Computed values

Ba8As3P2 in P2/m; r2SCAN+rVV10; gap slope with pressure 110 meV/GPa; calculated gap slope with log volume -2.27 eV; calculated least direct gap slope with log volume 0.34 eV; log moment slope with log volume -0.01; hydrostatic bulk modulus 20.6 GPa
CuNdOTe in P4/nmm, tetragonal; DFT (r2SCAN); electrons per atom (filled shells, Nd 5d) 1.4; band centre from the valence band top (filled shells, Nd 5d) -4.48 eV; electrons per atom (filled shells, Cu 3d) 9.9; band centre from the valence band top (filled shells, Cu 3d) -2.45 eV; electrons per atom (filled shells, O 2p) 4.8; band centre from the valence band top (filled shells, O 2p) -4.21 eV
As3CaPd4Sr2 in P-4m2, tetragonal; DFT (r2SCAN); unscreened plasma energy of free electrons 2.85 eV; lowest plasmon 13.40 eV; sunlight absorbed by an opaque piece 55 %; daylight through a 10 nm film 44 %; width of hyperbolic range 0.00 eV; mean interband ε2 from 800 to 2500 nm 18
CuGa6Ni5 in Cmmm, orthorhombic; DFT (r2SCAN); unscreened plasma energy of free electrons 6.61 eV; least unscreened plasma energy over polarisations 6.20 eV; lowest plasmon 17.27 eV; sunlight absorbed by an opaque piece 38 %; daylight through a 10 nm film 29 %; width of hyperbolic range 0.00 eV
Nb2Br8Cl in P-1; r2SCAN+rVV10; calculated band gap 0.30 eV
CaLiO9P3 in P-1, triclinic; DFT (r2SCAN); quadrupole coupling size (Ca) 3.20 MHz; highest NQR line (Ca) 0.676 MHz
Ni9Sn2Ta in P4/mmm, tetragonal; DFT (r2SCAN); interband ε2 (3 eV) 15; interband ε2 (5 eV) 8.1
Br5HfIRb2 in I4mm, tetragonal; r2SCAN+rVV10; formation energy -1.78 eV/atom
AlHf2Zr in P4/mmm, tetragonal; DFT (r2SCAN); interband ε2 (0.5 eV) 62; interband ε2 (0.75 eV) 59; interband ε2 (1 eV) 55; interband ε2 (1.25 eV) 41; interband ε2 (1.5 eV) 31; interband ε2 (2 eV) 26
BHNa2O3 in Pnma, orthorhombic; DFT (r2SCAN); shear modulus 15.2 GPa; Young's modulus 41.7 GPa; Poisson ratio 0.37; density 2.41 g/cm³; hydrostatic bulk modulus 50.5 GPa; universal anisotropy index 25
FeMnNiSi in F-43m, cubic; DFT (r2SCAN); permittivity at 633 nm (ε1) 8.7; permittivity at 633 nm (ε2) 25
FeTeY4 in Pnma, orthorhombic; DFT (r2SCAN); nearest neighbours (Y–Fe) 2.85 Å; nearest neighbours (Y–Te) 3.20 Å
GeS3Se4Y8 in R-3m, rhombohedral; DFT (r2SCAN); colour CIELAB (L*) 59; colour CIELAB (a*) 7; colour CIELAB (b*) 9; colour CIELAB (C*) 11
LaMgCu in P-62m; DFT (r2SCAN); mean Bader basin volume (La) 26.3 Å³; mean Bader basin volume (Mg) 10.9 Å³; mean Bader basin volume (Cu) 34.4 Å³
NiPdY in Imma, orthorhombic; DFT (r2SCAN); field gradient Vzz (Pd) -11.1 ×10²¹ V/m²; field gradient's asymmetry (Pd) 0.19; quadrupole coupling size (Pd) 177 MHz; highest NQR line (Pd) 52.8 MHz
Ba3In2P4 in C2/c, monoclinic; r2SCAN+rVV10; shear modulus 23.9 GPa; Young's modulus 61.1 GPa; Poisson ratio 0.28; density 4.72 g/cm³; hydrostatic bulk modulus 45.2 GPa; universal anisotropy index 0.69
Ga2RuSc4Zn in R-3m, rhombohedral; DFT (r2SCAN); bulk modulus 101 GPa
F8KOs in P4/nmm, tetragonal; hybrid DFT (HSE06); sizes of the largest moments within atomic spheres (Os) 0.51 μB
RbIn3Cr2O8(OH)6 in R-3m; DFT (r2SCAN); field gradient Vzz (Rb) -2.60 ×10²¹ V/m²; field gradient's asymmetry (Rb) 0.00; quadrupole coupling size (Rb) 8.41 MHz; highest NQR line (Rb) 4.20 MHz; field gradient Vzz (In) 9.17 ×10²¹ V/m²; field gradient's asymmetry (In) 0.32
Sc4Ir3Pd in P4/mmm; DFT (r2SCAN); plasma frequency 4.83 eV; rms Fermi velocity 5.96 ×10⁵ m/s; resistivity times mean free path 14.1 ×10⁻¹⁶ Ω m²; lowest plasma frequency 4.10 eV; highest plasma frequency 6.02 eV; resistivity times mean free path along best axis 8.98 ×10⁻¹⁶ Ω m²
C16H18O2 in Fdd2, orthorhombic; hybrid DFT (HSE06); calculated band gap 4.30 eV
Sr8Ag2Zn in Cm; DFT (r2SCAN); magnetisation 0.009 T; spin polarisation at Fermi level -28 %
MoSe4W in P-3m1, trigonal; hybrid DFT (HSE06); calculated least direct gap 1.65 eV; calculated band gap with spin-orbit coupling 1.31 eV; calculated least direct gap with spin-orbit coupling 1.38 eV; vs experiment: Mo0.5W0.5Se2 (monolayer, P63/mmc): optical gap = 1.57 eV (monolayer, 300 K, photoluminescence); MoSe4W (alloy, P63/mmc): smallest direct gap = 1.6 eV (80 K, reflectance)
Ag2AlBSe4 in I-4; DFT (r2SCAN); shear modulus 17.9 GPa; Young's modulus 49.3 GPa; Poisson ratio 0.38; density 5.41 g/cm³; hydrostatic bulk modulus 67.4 GPa; universal anisotropy index 0.47